Computed values

formula & symmetry & system & functional & remark & result & measured \\
\hline
Co2Pd2Cu & I4mm & - & hybrid DFT (HSE06) & - & density of states within about 0.2 eV of the Fermi level 0.358 states/eV per atom; spin polarisation near the Fermi level -29.05 %; largest spin moment on one atom 2.269 μB & - \\
KLi$_{2}$IrH$_{6}$ & P$\bar{3}$m1, no. 164 & - & DFT-LDA & - & lowest optical phonon at the zone centre (negative if imaginary) -329.5 cm⁻¹ & - \\
Si$_{3}$Ge$_{6}$C & R3m, no. 160 & - & GFN1-xTB (tight binding) & - & theoretical band gap 0.00 eV & - \\
MgZn3O4 & Pmc21 & +3% shear strain between [010] and [001] & rigid-ion Morse (force field) & - & energy relative to the unstrained cell 1.386 meV/atom; shear stress 1.262 GPa & - \\
NiGe$_{2}$ & C2/m, no. 12 & - & DFT (PBEsol) & without LO-TO splitting & top optical phonon 277 cm-1 & - \\
Mn2Ti2CSi2 & I4/mmm & on the lattice of Mn2Zr2CSi2 & PBEsol+DMFT & - & largest lasting moment of a d shell in the paramagnet 1.026 μB; largest instantaneous moment of a d shell 2.124 μB; mass enhancement of the quasiparticles 2.165 & - \\
W$_{4}$C$_{3}$ & R$\bar{3}$m, no. 166 & - & MACE-MPA-0 (machine-learned potential) & - & bulk modulus 311 GPa & - \\
CsMnC$_{3}$N$_{3}$ & Fm$\bar{3}$m, no. 225 & [111] axis strained uniaxially by -0.75% & DFT (PBEsol) & - & theoretical band gap 0.00 eV & - \\
Ag$_{2}$TaNbO$_{6}$ & R3, no. 146 & - & MACE-MPA-0 (machine-learned potential) & - & elastic constant C44 29.66 GPa; Poisson's ratio (Hill average) 0.357; longitudinal speed of sound in a polycrystal 4.786 km/s; transverse speed of sound in a polycrystal 2.259 km/s; elastic Debye temperature 324.6 K & - \\
Au$_{6}$InSn$_{2}$ & C2/m, no. 12 & - & DFT (PBEsol) & - & energy of formation -0.11 eV/atom & - \\
paramontroseite VO2 & Pnma & -1% uniaxial strain along [001] & DFT (r2SCAN) & - & volume 10.5 Å³/atom & unstrained VO2 (Pnma): volume = 11.21 Å³/atom (diffraction) \\
Bi$_{3}$RuAl$_{2}$O$_{9}$ & P$\bar{3}$m1, no. 164 & - & DFT (r2SCAN) & - & net moment 0.07 μB/atom & - \\
Cu$_{2}$SnSTe$_{2}$ & P3m1, no. 156 & - & MACE-MPA-0 (machine-learned potential) & without LO-TO splitting & top optical phonon 176 cm-1 & - \\
AgTi$_{7}$ & Fm$\bar{3}$m, no. 225 & - & AM05 & doubtful: the average over energy may be far from the value at the Fermi level itself, and can even change the other way & density of states within about 0.2 eV of the Fermi level 1.907 states/eV per atom & - \\
Sn$_{3}$SiO$_{8}$ & C222, no. 21 & - & mBJ & - & theoretical band gap 3.44 eV & - \\
Ru$_{4}$RhNi & P3m1, no. 156 & at 2.5 gigapascals & hybrid DFT (HSE06) & - & theoretical band gap 0.00 eV & - \\